First-principles data

BaMg2Cu2 in I4/mmm by PET-OMat-S (machine-learned potential) => volume 23.9 Å³ per atom
WPd2Ag in P4/mmm, +0.75% biaxial strain in the (001) plane by rMS-RPBEl => density of states within about 0.2 eV of the Fermi level 0.432 states/eV per atom, mean Fermi velocity 5.848 10⁵ m/s, energy relative to the unstrained cell 1.919 meV/atom, mean in-plane stress, positive in tension 2.245 GPa
BaSrMg2 in P4/mmm by MS0 => volume 39.1 Å³ per atom
MgCd2Hg2Se5 in R3m by HSE06 => calculated band gap 0.86 eV
Cd3Zn2Se2Te3 in R3m, +0.75% biaxial strain in the (0001) plane by Stillinger-Weber (force field) => lowest optical phonon at the zone centre (negative if imaginary) 34.20 cm⁻¹
MgNb2Rh3 in P4/mmm by HSE06 => density of states within about 0.2 eV of the Fermi level 0.704 states/eV per atom, shear modulus (Hill average) 53.05 GPa, Young's modulus (Hill average) 144.8 GPa, elastic constant C11 212.0 GPa, elastic constant C12 174.5 GPa, elastic constant C13 143.4 GPa
BaSr5SO3Te2 in Cm by HSE06 => calculated band gap 1.99 eV
Ta10MoW in C2/m, -1.5% biaxial strain in the (001) plane by r²SCAN => calculated band gap 0.00 eV
HgSiAsH in P3m1 by rev-vdW-DF2 (remark: without LO-TO splitting) => highest zone-center phonon 2075 cm⁻¹
MgCo2B2 in I4/mmm by PBEsol (remark: without LO-TO splitting) => highest zone-center phonon 577 cm⁻¹
MgCdHgMnO4 in Cm by r²SCAN (remark: not the ground state) => mean distance from the Mn site to its 4 nearest neighbours 1.998 Å
AuCu in Pm-3m by HSE06 (remark: doubtful: it includes the strain energy of another functional's geometry) => formation energy -0.07 eV per atom; vs experimental value: AuCu (P4/mmm): formation enthalpy -18 kJ/mol (320 K)